Calculated properties

According to r2SCAN+U, K2Cu3(SeO3)4 in P-1 has a volume of 16.4 Å³ per atom.
At the r2SCAN level, In8Hf2O15 in C2/c shows a shear modulus of 55 GPa and a Young's modulus of 148 GPa.
At the Boltzmann equation in PET-MAD, on a structure that the potential relaxed and DFT didn't level, Ga3AlN4 in I-42m (temperature: 300) shows a share of the lattice thermal conductivity that is tunnelling between modes at 300 K by the Boltzmann equation in a learned potential of 0.12 %, a share of the heat-carrying phonons' scattering that is by four-phonon collisions at 300 K by the Boltzmann equation in a learned potential of 2.7 %, a free path beyond which half of the heat is carried at 300 K by the Boltzmann equation in a learned potential of 364.9 nm, a lattice thermal conductivity along a at 300 K by the Boltzmann equation in a learned potential of 121.73 W/(m K), a lattice thermal conductivity along b at 300 K by the Boltzmann equation in a learned potential of 121.73 W/(m K) and a lattice thermal conductivity along c at 300 K by the Boltzmann equation in a learned potential of 115.68 W/(m K).
According to r2SCAN+rVV10, SrAs in P-62m has a density of 4.42 g/cm³, an energy above competing phases of -23 meV/atom and a cohesive energy of 3.80 eV/atom.
According to the Bethe-Salpeter equation (on r2SCAN's bands), BNH2 in Pmc21 has a binding energy of the lowest singlet exciton by the Bethe-Salpeter equation of 1.613 eV, a height of the first bright exciton above the lowest singlet of 2 meV, a separation of the lowest singlet from the first that isn't dark of 2 meV, a total oscillator strength of the first bright exciton of 9.43 per nm³, a best-polarised oscillator strength of the first bright exciton of 28.3 per nm³ and a height of the lowest singlet exciton above the lowest triplet of 202.2 meV.
At the r2SCAN level, CsNaCaI3Br in Pnma shows an electronic permittivity of 3.08, a lowest optical vibration at Γ of 18 cm⁻¹ and a highest vibration at Γ, with the longitudinal shift of 213 cm⁻¹.
According to r2SCAN, Co2NiBe6 in P-62m has an energy of formation of -0.09 eV per atom.
According to r2SCAN+U, Hf3V4O16 in P-4m2 (NM calculation) has an energy of formation of -2.88 eV per atom.
According to r2SCAN, C11b NbSi2 in I4/mmm has a shear modulus of 140 GPa and a Young's modulus of 334 GPa. As measured, NbSi2 (P6222) has a shear modulus of 153.2 GPa (single crystal, resonant ultrasound spectroscopy) and a Young's modulus of 362.8 GPa.
According to Meep, on PBEsol, Hg2Ta3Se6 in P3m1 (gap: HSE06) has a mask's difference in best focus between two pitches of 6.5 nm and a contrast of the mask's dense lines of 94.3 %.
According to Boltzmann equation in PET-MAD, on a structure that the potential relaxed and DFT didn't, ZnGa2O4 in Fd-3m (temperature: 300) has a mean lattice thermal conductivity at 300 K by the Boltzmann equation in a learned potential of 21.23 W/(m K), a lattice thermal conductivity in its best direction at 300 K by the Boltzmann equation in a learned potential of 21.23 W/(m K), a lattice thermal conductivity in its worst direction at 300 K by the Boltzmann equation in a learned potential of 21.23 W/(m K), a ratio of the best direction's lattice thermal conductivity to the worst's at 300 K by the Boltzmann equation in a learned potential of 1.00, a mean lattice thermal conductivity with one isotope of each element at 300 K by the Boltzmann equation in a learned potential of 21.59 W/(m K) and a mean width of the phonons, as a share of their frequency, at 300 K by the Boltzmann equation in a learned potential of 1.60 %. Measurements on it find a thermal conductivity of 22.1 W/(m K) (spinel, single crystal, 298 K).
At the r2SCAN+rVV10 level, wurtzite aluminium antimonide (temperature: 300) shows a lattice thermal conductivity in its best direction at 300 K by the Boltzmann equation in r2SCAN of 46.32 W/(m K), a mean lattice thermal conductivity with one isotope of each element at 300 K by the Boltzmann equation in r2SCAN of 47.24 W/(m K), a share of the heat-carrying phonons' scattering that is by four-phonon collisions in r2SCAN with dispersion forces at 300 K of 22 %, a free path beyond which half of the heat is carried at 300 K by the Boltzmann equation in r2SCAN of 270.1 nm, a lattice thermal conductivity along a at 300 K by the Boltzmann equation in r2SCAN of 46.32 W/(m K) and a lattice thermal conductivity along b at 300 K by the Boltzmann equation in r2SCAN of 46.32 W/(m K). Experimentally, AlSb (cubic, F-43m) has a thermal conductivity of 0.57 W/(cm K) (300 K).
At the HSE06 level, Be2TeSe in P-4m2 shows a theoretical least direct gap of 2.60 eV, a density of 4.75 g/cm³ and an energy above competing phases of 41 meV/atom.
At the r2SCAN level, BaNi3Ge2 in P63/mmc shows a volume of 17.7 Å³ per atom.
According to PBEsol with the coupling to phonons, Ti2Nb2V3Zn5 in P-6m2 has a Sommerfeld coefficient γ of 30.87 mJ/(mol K²).
According to phonons alone in PBEsol, with the spins held in order, at 300 K, FeCo3 in Pm-3m has a phonon-limited resistivity at 300 K of 2.55 μΩ cm and a phonon-limited mean free path of electrons at 300 K of 56.4 nm.